{"compound": "monoclinic KSbSe2", "space_group": "P2/c", "system": "biaxially strained by -4.5% in the (100) plane, cell otherwise fixed", "method": "HSE06@PBE", "computed smallest direct gap [eV]": 1.615}
{"compound": "tetragonal ordered CsCl0.5Br0.5", "space_group": "P4/mmm", "system": "-3% biaxial strain parallel to (001)", "method": "DFT-HSE06", "computed smallest direct gap [eV]": 6.345}
{"compound": "thiogallate-type CdAl2S4", "system": "under an applied pressure of 6 GPa", "method": "DFT-PBEsol", "computed smallest direct gap [eV]": 3.053, "experiment": "CdAl2S4 (tetragonal, I-4) at ambient pressure: band gap = 4.2 eV (approximate)"}
{"compound": "hexagonal aluminum nitride (AlN)", "space_group": "P-6m2", "system": "P-6m2 symmetry prior to optimization", "method": "DFT (LDA)", "computed smallest direct gap [eV]": 2.025, "experiment": "AlN (F-43m): smallest direct gap = 5.93 eV (film, spectroscopic ellipsometry)"}
{"compound": "magnesite (MgCO3)", "method": "SCAN", "computed smallest direct gap [eV]": 6.297}
{"compound": "trigonal Sr2H3I", "space_group": "P-3m1", "system": "+2% strain along [1-100], no Poisson relaxation", "method": "DFT-r2SCAN", "computed smallest direct gap [eV]": 3.189}
{"compound": "stishovite (SiO2)", "method": "GW (G0W0 from PBE)", "computed smallest direct gap [eV]": 7.762, "experiment": "optical gap = 8.75 eV (single crystal, 290 K, optical absorption threshold)"}
{"compound": "hexagonal ordered GaTe0.5Se0.5", "space_group": "P6_3mc", "system": "biaxially strained by +3% in the (0001) plane, cell otherwise fixed", "method": "DFT (LDA)", "computed smallest direct gap [eV]": 0.414, "experiment": "GaTe0.5Se0.5 (alloy, monoclinic, C2/m): band gap = 1.8 eV (nanostructure, photoluminescence)"}
{"compound": "orthorhombic ordered Sn0.5Si0.5O2", "space_group": "Pmn2_1", "system": "biaxially strained by +1% in the (001) plane, cell otherwise fixed", "method": "DFT-PBE", "computed smallest direct gap [eV]": 1.529}
{"compound": "rhombohedral NaYAsBr", "space_group": "R3m", "system": "under an applied pressure of 8 GPa", "method": "GW (G0W0 from PBE)", "computed smallest direct gap [eV]": 2.598}
{"compound": "monoclinic Y2HfGeO7", "space_group": "Cm", "system": "under uniaxial strain of -0.8% in the [010] direction", "method": "DFT-PBE", "computed smallest direct gap [eV]": 4.521}
{"compound": "MgZnTe2", "space_group": "P3m1", "method": "PBE0", "computed smallest direct gap [eV]": 2.758}
{"compound": "trigonal Sr3SiSe", "space_group": "P3m1", "system": "under an applied pressure of 2 GPa", "method": "r²SCANh", "computed smallest direct gap [eV]": 1.259}
{"compound": "tetragonal ordered Ca0.5Sr0.5HfO3", "space_group": "P4/mmm", "method": "PBE0@PBE", "computed smallest direct gap [eV]": 6.360}
{"compound": "trigonal Al3SbAs2", "space_group": "P3m1", "system": "sheared by +4.5% between the [11-20] and [1-100] axes", "method": "HSE06@PBE", "computed smallest direct gap [eV]": 1.014}
{"compound": "tetragonal ordered Hf0.75Ti0.25O2", "space_group": "I-42m", "method": "DFT-PBE", "computed smallest direct gap [eV]": 3.580}